When W0.75Mo0.25S2 (alloy, P63/mmc) is measured, the band gap is 2.27 eV (1 layer, 300 K, scanning tunnelling spectroscopy). We ran LDA on hexagonal ordered W0.75Mo0.25S2 (P-6m2) and found that its calculated bandgap energy is 0.9 eV.
We ran HSE06 on half-Heusler BiPtY (-1.5% biaxial strain in the (111) plane) and found that its calculated bandgap energy is 0.0 eV.
We ran PBE0@PBE on monoclinic O6Si2Zr (C2) (+3.6% uniaxial strain along [010]) and found that its calculated bandgap energy is 7.7 eV.
We ran vdW-DF2 on NaIO2F2 (Cmcm) and found that its calculated bandgap energy is 3.1 eV.
We ran PBE on monoclinic GeN8Si3Sn2 (Pm) (-3% biaxial strain in the (001) plane) and found that its calculated bandgap energy is 2.1 eV.
When ZrS2 (P-3m1) is measured, the band gap is 1.68 eV (1T octahedral layered). We ran HSE06 on trigonal zirconium sulfide ZrS2 (P-3m1) and found that its calculated bandgap energy is 1.4 eV.
When orthorhombic CN3Nb4 (Pmm2) is calculated with PBEsol, the calculated bandgap energy is 0.0 eV.
When GaAl3PAs3 (Pm) is calculated with PBEsol, the calculated bandgap energy is 1.1 eV.
In the lab, HfSe2 (P-3m1) shows a band gap of 1.13 eV (1T octahedral layered). We ran GW (G0W0@PBE) on CdI2-type HfSe2 and found that its calculated bandgap energy is 0.9 eV.
Measurements on Cd2ZnSe3 (alloy, P63mc) find a band gap of 1.99 eV (295 K, photoluminescence). When Cd2ZnSe3 (I-4m2) is calculated with r2SCAN, the calculated bandgap energy is 1.2 eV.
We ran HSE06@PBE on orthorhombic hafnium molybdenum oxide HfMoO5 (Pmn21) (+2.4% uniaxial strain along [010]) and found that its calculated bandgap energy is 2.4 eV.
We ran r2SCAN on a sheet of ZrSSe and found that its calculated bandgap energy is 1.1 eV.
When rhombohedral Li2O6SbTa (R3) (at 3 GPa) is calculated with HSE06@PBE, the calculated bandgap energy is 4.9 eV.
When cubic perovskite YAlO3 (Pm-3m) (at 15 GPa) is calculated with GW (G0W0@PBE), the calculated bandgap energy is 4.8 eV.
When rhombohedral HLi2N (R3m) is calculated with HSE06@PBE, the calculated bandgap energy is 4.0 eV.
When Ni3B (Pnma) is measured, the band gap is 0 eV (a metal, no gap). When orthorhombic nickel boride Ni3B (Pnma) is calculated with WC, the calculated bandgap energy is 0.0 eV.